Computed values

In the lab, SbF3 (Ama2) shows an optical gap of 4.3 eV (UV-vis-NIR absorption edge).
Task: estimate the rVV10 result for antimony trifluoride [#63] (remark: doubtful: it relaxed to a cell whose proportions differ from the given one's by over 8%).
Answer: computed energy band gap 4.00 eV

Q: What does HISS give for NaSr$_{2}$InBr$_{6}$ [#146]?
A: The computed energy band gap is 4.44 eV.

Task: estimate the MS-PBEl result for SrPt2B2C [I4/mmm].
Answer: computed energy band gap 0.00 eV

Q: What does MN12-SX give for In$_{3}$Ga$_{3}$AlSb$_{7}$ [#160]?
A: The computed energy band gap is 0.00 eV.

Q: What does r2SCAN give for LuHfGe$_{4}$ [#6]?
A: The computed energy band gap is 0.00 eV.

Q: What does LDA give for GaAlS3 [R3c]?
A: The computed energy band gap is 1.61 eV.

In the lab, unstrained PbSe0.5Te0.5 (alloy, Fm-3m) shows a band gap of 0.3 eV (300 K, optical gap).
Task: estimate the HSE06 result for Pb2SeTe [R-3m] (-1.5% biaxial strain in the (0001) plane).
Answer: computed energy band gap 0.69 eV

Q: What does HSE06+D3(BJ) give for BiSb$_{3}$SeTe$_{5}$ [#8]?
A: The computed energy band gap is 0.39 eV.

Task: estimate the HSE03 result for HfPdCuIn [#216].
Answer: computed energy band gap 0.00 eV

Q: What does HSE06 give for LaCuO$_{2}$ [#51]?
A: The computed energy band gap is 1.59 eV.

Task: estimate the HSE06 result for Co$_{4}$Ni [#71] ((100) biaxial strain, ε = +1.2%).
Answer: computed energy band gap 0.00 eV

Task: estimate the r2SCAN result for Fe4CoNi [P2/m].
Answer: computed energy band gap 0.00 eV

Task: estimate the GW (G0W0@r2SCAN) result for SrSb2SnO6 [R3] (+4.5% uniaxial strain along [0001], other dimensions held).
Answer: computed energy band gap 4.85 eV

Task: estimate the HSE06 result for ordered Sn$_{0.25}$Si$_{0.75}$ [#8] (using the GeSi$_{3}$ cell parameters).
Answer: computed energy band gap 0.58 eV

In experiments on Ta2O5 (phase not stated), the band gap is 3.85 eV (crystalline).
Q: What does B3PW91 give for tantalum pentoxide [#65]?
A: The computed energy band gap is 3.86 eV.

Q: What does HSE06 give for SrCaSc$_{4}$O$_{8}$ [#216] ((110) biaxial strain, ε = +2.25%)?
A: The computed energy band gap is 5.35 eV.

Q: What does HSE12 give for titanium triselenide [#11]?
A: The computed energy band gap is 0.73 eV.

Task: estimate the HSE06 result for RbKLiTiOF$_{5}$ [#44].
Answer: computed energy band gap 6.13 eV

Q: What does r2SCAN give for Hf$_{3}$PbO$_{8}$ [#71] ((001) biaxial strain, ε = -3%)?
A: The computed energy band gap is 2.50 eV.

Q: What does MGGAC give for LiScPb2O6 [R3]?
A: The computed energy band gap is 1.83 eV.

Task: estimate the r2SCAN result for Te$_{3}$SeO$_{8}$ [#5] (at 2 GPa).
Answer: computed energy band gap 3.42 eV

Task: estimate the PBEsol result for RbPtO$_{6}$I [#149] ((11$\bar{2}$0) biaxial strain, ε = -0.8%).
Answer: computed energy band gap 2.00 eV

Task: estimate the HSE06 result for IrPtCuGa [F-43m].
Answer: computed energy band gap 0.00 eV

Q: What does r2SCAN+rVV10 give for BSe [R-3m] (+2% biaxial strain in the (0001) plane, other dimensions held)?
A: The computed energy band gap is 1.91 eV.